Computed values

Calculations on Pb$_{2}$Ge$_{2}$SSe$_{7}$ in Cm with vdW-DF-cx yield an enthalpy of formation of -0.24 eV atom⁻¹.
With LDA, we obtain for the barium calcium titanium oxide BaCaTi$_{2}$O$_{6}$ in P4/mmm (+1.5% biaxial strain in the (001) plane) a calculated E$_{g}$^dir of 1.976 eV.
Calculations on the indium gallium sulfide InGaS$_{2}$ in P6$_{3}$mc with PET-OMAD-S+D3(BJ) (machine-learned potential) yield a Hill shear modulus of 21.69 GPa, a polycrystalline Young's modulus (Hill) of 55.38 GPa, an elastic stiffness constant C$_{11}$ of 95.68 GPa, an elastic stiffness constant C$_{12}$ of 34.54 GPa, an elastic stiffness constant C$_{13}$ of 18.06 GPa and an elastic stiffness constant C$_{33}$ of 57.01 GPa.
With r²SCAN, we obtain for AlNO$_{4}$ in P3$_{1}$21 (+4.5% shear strain between [0001] and [1-100]) an average nearest-neighbor distance of 1.437 angstrom, a shortest O nearest-neighbour distance of 1.364 angstrom and a largest O–ligand distance in the first coordination shell of 1.377 angstrom.
Calculations on the scandium gallium aluminum oxide Sc$_{2}$GaAlO$_{6}$ in P$\bar{6}$m2 (-1% biaxial strain in the (0001) plane) with SevenNet-l3i5 (machine-learned potential) yield a total energy per atom referenced to zero strain of 2.081 meV atom⁻¹ and an average in-plane stress (tensile positive) of -3.103 GPa.
Calculations on Pb2GaNbO6 in P4/mmm (+0.5% biaxial strain in the (100) plane) with HSE06@PBE yield a calculated E$_{g}$^dir of 2.762 eV.
Calculations on intermetallic TaWAl$_{6}$ in P4/mmm with GGA-PBE yield a compression modulus of 132 GPa.
With PET-OMat-S (machine-learned potential), we obtain for intermetallic TaNb in P4/nmm (P4/nmm order with 25% unlike pairs) an enthalpy of formation of 0.00 eV atom⁻¹.
Calculations on the vanadium oxide VO$_{2}$ in P4$_{2}$/mnm (on the lattice of TaO2) with PW91 yield a net spin moment of 0.33 Bohr magnetons per atom.
In the lab, LaOCl (P4/nmm) shows a static permittivity of 10.8 (nanostructure, along c). With GGA-PBEsol, we obtain for LaOCl in P4/nmm a static ε$_{r}$ of 15.5.
Calculations on Co$_{2}$Ni$_{2}$GeSi$_{3}$ in Pm with GGA-PBE yield a shortest Ni nearest-neighbour distance of 2.259 angstrom and a largest Ni–ligand distance in the first coordination shell of 2.825 angstrom.
Calculations on FeNiCl4 in Cmmm with GGA-PBE yield a net spin moment of 0.39 Bohr magnetons per atom.